Simulation summary

AlBO3 (space group P6322, no. 182), temperature: 300 | DFT (r2SCAN) | c-axis κ_lat at 300 K from first-principles Boltzmann transport (r²SCAN): 31.04 W/(m·K)
Mg6Se7 (space group P-3m1), temperature: 300 | r2SCAN+rVV10 | c-axis κ_lat at 300 K from first-principles Boltzmann transport (r²SCAN): 1.68 W/(m·K)
BaSrSi (space group Pnma, no. 62), temperature: 300 | DFT (r2SCAN) | c-axis κ_lat at 300 K from first-principles Boltzmann transport (r²SCAN): 1.30 W/(m·K)
Zn8Bi3Sb13 (space group P1), temperature: 300 | r2SCAN+rVV10 | c-axis κ_lat at 300 K from first-principles Boltzmann transport (r²SCAN): 3.64 W/(m·K)
ScGeAsTe4 (space group Pnma, no. 62), temperature: 300 | DFT (r2SCAN) | c-axis κ_lat at 300 K from first-principles Boltzmann transport (r²SCAN): 1.01 W/(m·K)
Os2ZrSn (space group Fm-3m, no. 225), temperature: 300 | DFT (r2SCAN) | c-axis κ_lat at 300 K from first-principles Boltzmann transport (r²SCAN): 23.28 W/(m·K)
Zn15In2P12 (space group C2/c, no. 15), temperature: 300 | DFT (r2SCAN) | c-axis κ_lat at 300 K from first-principles Boltzmann transport (r²SCAN): 0.50 W/(m·K)
ZnSiAs2 (space group P-42c), temperature: 300 | r2SCAN+rVV10 | c-axis κ_lat at 300 K from first-principles Boltzmann transport (r²SCAN): 21.17 W/(m·K); vs experiment: ZnSiAs2 (I-42d): thermal conductivity 14 W/(m K) (300 K)
Li2Zn3Ge3O4N4 (space group P-4, no. 81), temperature: 300 | DFT (r2SCAN) | c-axis κ_lat at 300 K from first-principles Boltzmann transport (r²SCAN): 9.47 W/(m·K)
Cs2Co2PtTe6 (space group P21/c, no. 14), temperature: 300 | DFT (r2SCAN) | c-axis κ_lat at 300 K from first-principles Boltzmann transport (r²SCAN): 1.16 W/(m·K)
ordered Mg0.5Zn0.5O (space group R-3m, no. 166), temperature: 300, grain: 20 | DFT (r2SCAN) | c-axis κ_lat at 300 K from first-principles Boltzmann transport (r²SCAN): 9.97 W/(m·K)
Cd4PTe2I (space group Pmn21), temperature: 300 | r2SCAN+rVV10 | c-axis κ_lat at 300 K from first-principles Boltzmann transport (r²SCAN): 1.14 W/(m·K)
orthorhombic ZnGeN2, temperature: 300 | r2SCAN+rVV10 | c-axis κ_lat at 300 K from first-principles Boltzmann transport (r²SCAN): 71.97 W/(m·K)
K8SnSb4 (space group Fd-3m), temperature: 300 | DFT (r2SCAN) | c-axis κ_lat at 300 K from first-principles Boltzmann transport (r²SCAN): 0.78 W/(m·K)
OsBeGe (space group I4mm, no. 107), temperature: 300 | DFT (r2SCAN) | c-axis κ_lat at 300 K from first-principles Boltzmann transport (r²SCAN): 24.35 W/(m·K) | r2SCAN isotope effect P = (κ_pure − κ_nat)/κ_nat on the lattice thermal conductivity at 300 K: 13.9 %
BaCu2O4 (space group I41/a, no. 88), temperature: 300 | DFT (r2SCAN) | c-axis κ_lat at 300 K from first-principles Boltzmann transport (r²SCAN): 6.78 W/(m·K)
Zn2SiS2 (space group Imm2), temperature: 300 | DFT (r2SCAN) | c-axis κ_lat at 300 K from first-principles Boltzmann transport (r²SCAN): 13.27 W/(m·K)
LuSi3O (space group P-3m1), temperature: 300 | r2SCAN+rVV10 | c-axis κ_lat at 300 K from first-principles Boltzmann transport (r²SCAN): 4.51 W/(m·K)
Al2TeS4 (space group I4/m, no. 87), temperature: 300 | r2SCAN+rVV10 | c-axis κ_lat at 300 K from first-principles Boltzmann transport (r²SCAN): 9.57 W/(m·K)
CsLa2Ag3Te5 (space group Cmcm, no. 63), temperature: 300 | r2SCAN+rVV10 | c-axis κ_lat at 300 K from first-principles Boltzmann transport (r²SCAN): 0.68 W/(m·K)
La6(B3O9)(BO3)3 (space group Pm, no. 6), temperature: 300 | DFT (r2SCAN) | c-axis κ_lat at 300 K from first-principles Boltzmann transport (r²SCAN): 1.83 W/(m·K)
KYMg4S6 (space group R-3m), temperature: 300 | DFT (r2SCAN) | c-axis κ_lat at 300 K from first-principles Boltzmann transport (r²SCAN): 3.25 W/(m·K)
ordered ZnSe0.5S0.5 (space group P-4m2, no. 115), temperature: 300 | DFT (r2SCAN) | c-axis κ_lat at 300 K from first-principles Boltzmann transport (r²SCAN): 17.05 W/(m·K)
GaAs, temperature: 300 | r2SCAN+rVV10 | c-axis κ_lat at 300 K from first-principles Boltzmann transport (r²SCAN): 45.92 W/(m·K) | increase in lattice thermal conductivity on isotopic purification at 300 K (dispersion-corrected r2SCAN): 2.2 %; vs experiment: thermal conductivity 46 W/(m K) (typical value)
TiO2(H), temperature: 300 | DFT (r2SCAN) | c-axis κ_lat at 300 K from first-principles Boltzmann transport (r²SCAN): 8.94 W/(m·K); vs experiment: TiO2 (rutile, P42/mnm): thermal conductivity 12.9 W/(m K) (along c, 298 K)
ordered Hg0.25Cd0.5Zn0.25Sb (space group P21, no. 4), temperature: 300 | DFT (r2SCAN) | c-axis κ_lat at 300 K from first-principles Boltzmann transport (r²SCAN): 0.48 W/(m·K)
ThRu2P2 (space group P3221, no. 154), temperature: 300 | DFT (r2SCAN) | c-axis κ_lat at 300 K from first-principles Boltzmann transport (r²SCAN): 6.68 W/(m·K)
BeGa2O4 (space group R-3), temperature: 300 | DFT (r2SCAN) | c-axis κ_lat at 300 K from first-principles Boltzmann transport (r²SCAN): 19.45 W/(m·K) | r2SCAN-calculated κph/CLTE at T = 300 K: 9.71 MW/m
MgCd2Sb6 (space group F222, no. 22), temperature: 300 | r2SCAN+rVV10 | c-axis κ_lat at 300 K from first-principles Boltzmann transport (r²SCAN): 1.97 W/(m·K)
Tl2PtAs4Se8 (space group P-1, no. 2), temperature: 300 | r2SCAN+rVV10 | c-axis κ_lat at 300 K from first-principles Boltzmann transport (r²SCAN): 0.21 W/(m·K)
YNbCo2Sb2 (space group P-4m2, no. 115), temperature: 300 | DFT (r2SCAN) | c-axis κ_lat at 300 K from first-principles Boltzmann transport (r²SCAN): 10.35 W/(m·K)
Zn2InNS2 (space group Cmc21, no. 36), temperature: 300 | r2SCAN+rVV10 | c-axis κ_lat at 300 K from first-principles Boltzmann transport (r²SCAN): 15.77 W/(m·K)